DFT results

PET-OMat-S (machine-learned potential) gives tetragonal ordered Ba0.5Ca0.5Mg2Au3 [I4/mmm] a bulk modulus B_0 of 59 GPa.
DFT-HSE06 predicts that a neutral vacant Sn site (Va(Sn)) (site 2 of 6) in monoclinic Sn5La2 [P2/m] (supercell of 28 atoms, under lanthanum-rich conditions) (remark: doubtful: it includes the strain energy of another functional's geometry) has a ΔE_f of 0.20 eV.
DFT-PBEsol gives Ag substituting for Zn (next to 4 Mn and 8 Zn) in MnAuZn6 [P4/mmm] (16.7% Ag) a length of lattice vector a of 4.011 Å, a unit cell dimension c of 7.173 Å, an average nearest-neighbor distance at the 12-coordinate dopant site of 2.726 Å and a ΔV/V (per-atom volumes) of 3.722 %.
DFT-HSE06 predicts that the tetragonal In2AgNaTe4 (100) surface [I-42m] (6.4 Å thick layer) has a theoretical E_g^dir of 1.639 eV.
DFT-PBEsol gives a neutral Co antisite on the Ni site (Co(Ni)) in hexagonal NiCoLa [P-6m2] (cell size N_atoms = 24) an average outward relaxation of the first-neighbor shell around the defect of -0.062 Å and a largest atomic shift in the host crystal of 0.062 Å.
mBEEF predicts that HfZr2Zn3 [P4/mmm] (remark: doubtful: it includes the strain energy of another functional's geometry) has an E_form of -0.30 eV/atom.
DFT-r2SCAN predicts that a Cd atom occupying a Mg lattice site (Cd(Mg)) (site 1 of 2) in tetragonal Au4HfMg3 [P4/mmm] (substituted fraction x = 1/12) has a density of states within about 0.4 eV of the Fermi energy of 0.436 states/eV per atom.
HSEsol predicts that the orthorhombic Al3NiY (001) surface [Pnma] (21.1 Å thick layer) has a density of states within about 0.2 eV of the Fermi energy of 0.334 states/eV per atom.
DFT-HSE06 gives the rhombohedral ZnNiPdSr (11-20) surface [R3m] (8.5 Å thick layer) a density of states within about 0.2 eV of the Fermi energy of 0.303 states/eV per atom.
BEEF-vdW predicts that a Nb atom occupying a Ta lattice site (Nb(Ta)) (15-fold site) in rhombohedral Ni6Ta7 [R-3m] (substituted fraction x = 1/28) has a density of states within about 0.4 eV of the Fermi energy of 0.960 states/eV per atom.
optPBE-vdW predicts that an Ag atom occupying a Pt lattice site (Ag(Pt)) (site 2 of 3) in monoclinic Pt3Si (substituted fraction x = 1/24) has a density of states within about 0.4 eV of the Fermi energy of 0.321 states/eV per atom.
DFT (LDA) predicts that Pt substituting for Al (site 4 of 5) in TiAl3 [I4/mmm] (8.33% Pt) has a density of states within about 0.4 eV of the Fermi energy of 0.529 states/eV per atom.
SCAN predicts that monoclinic niobium diarsenide (NbAs2) [C2/m] (remark: doubtful: it includes the strain energy of another functional's geometry) has an E_form of -0.60 eV/atom.
HSE06+D3 gives a free-standing 2D crystal of orthorhombic LaBrI2 [Cmcm] (2-layer slab) a cleavage energy E_cl of 0.16 J/m2.
DFT-r2SCAN predicts that a neutral vacant P site (Va(P)) in monoclinic ZnPVO5 [C2/c] (relative to the pure elements, supercell of 32 atoms) has a ΔE_f of 4.94 eV.
TASK predicts that the monoclinic Al6PAs5 (100) surface [C2] (6.0 Å thick layer) has an electron affinity (EA) of 4.72 eV.
DFT-r2SCAN predicts that an O atom occupying a N lattice site (O(N)) (site 2 of 2) in rhombohedral Hf5N4 [R-3m] (substituted fraction x = 1/16) has a density of states within about 0.4 eV of the Fermi energy of 0.398 states/eV per atom.
DFT-PBEsol predicts that LaPd [P21/m] has an atomic volume of 24.5 A^3/atom.
DFT-HSE06 gives the tetragonal InBaP (100) surface [P4/nmm] (11.3 Å thick layer) a density of states within about 0.2 eV of the Fermi energy of 0.215 states/eV per atom.
sX-LDA predicts that hexagonal aluminium oxide (Al2O3) [P63/mmc] has a theoretical E_g^dir of 6.005 eV. As measured, Al2O3 (hR10, R-3c) has a band gap of 8.7 eV (ceramic, >99% purity).
PET-OMAD-S (machine-learned potential) gives a neutral vacant Cu site (Va(Cu)) in tetragonal AlCuTi [I4mm] (relative to the pure elements, supercell of 27 atoms) a ΔE_f of 1.17 eV.
DFT-r2SCAN predicts that the (100) surface of BaAg2Zn2 [I4/mmm] (7.1 Å film) has an average nearest-neighbor distance of 2.734 Å, a separation of the film's two opposite outermost atomic planes of 4.730 Å and a minimum atomic pair distance r_min of 2.442 Å.
DFT-HSE06 gives Ag substituting for Pd in Pd2Cu13 [P-1] (1 in 4) a density of states within about 0.4 eV of the Fermi energy of 0.237 states/eV per atom.
DFT-r2SCAN gives Ag3Al2GaS6 [P31m] an E_form of -0.73 eV/atom.
DFT-r2SCAN predicts that Ti2Nb2In [C2/m] has a length of lattice vector a of 14.08 Å, a lattice parameter b of 4.470 Å, a unit cell dimension c of 2.919 Å, a density of 7.182 g/cm³, an average nearest-neighbor distance of 2.774 Å and a β angle of the conventional unit cell of 94.28 degrees.
DFT-PBEsol gives a Cu atom occupying a Cr lattice site (Cu(Cr)) in tetragonal CrMoNb6 [I4/mmm] (substituted fraction x = 1/4) a density of states within about 0.4 eV of the Fermi energy of 1.018 states/eV per atom.
MS-PBEl predicts that rhombohedral Bi6TeO12 [R-3] (remark: doubtful: it includes the strain energy of another functional's geometry) has an E_form of -1.06 eV/atom.
SCAN+rVV10 gives orthorhombic Ti5C4N [Immm] (remark: doubtful: it includes the strain energy of another functional's geometry) an E_form of -1.27 eV/atom.
HSE06+D3(BJ) predicts that a Pt atom occupying a Te lattice site (Pt(Te)) in hexagonal gallium(II) telluride (substituted fraction x = 1/16) has a theoretical widest DOS gap near the Fermi level E_F of 0.565 eV and a theoretical energy gap between occupied and unoccupied states of 0.565 eV. Experiment gives GaTe (P63/mmc) a smallest direct gap of 1.45 eV (film, optical transmission).
PET-OMat-S (machine-learned potential) gives Cu2Rh2Al7 [C2/m] an atomic volume of 14.5 A^3/atom.
DFT (LDA) gives trigonal ordered TaMoS1.5Se2.5 [P3m1] a density of states within about 0.4 eV of the Fermi energy of 0.380 states/eV per atom.
PET-OMat-S (machine-learned potential) gives Er2Ru3AuSn2 [P-4m2] a modulus of rigidity (Hill average) of 46.56 GPa, a Young's modulus (Voigt–Reuss–Hill average) of 125.2 GPa, a highest phonon frequency at q = 0 for the cell used in the calculation of 187.5 1/cm, an enthalpy of mixing ΔH_mix from the Fm-3m end members ErAu2Sn and ErRu2Sn of 42.28 meV per atom, a Voigt-Reuss-Hill Poisson ratio ν_VRH of 0.345 and a v_L (polycrystal) of 4.048 km s⁻¹.